Simulation summary

Experimentally, PtTe (R-3m) has a highest zone-centre phonon of 185.1 cm⁻¹ (film, Raman). We ran HISS on PtTe (No. 194) (remark: without LO-TO splitting) and found that its highest phonon wavenumber at q = 0 (without LO–TO splitting) is 155 1/cm.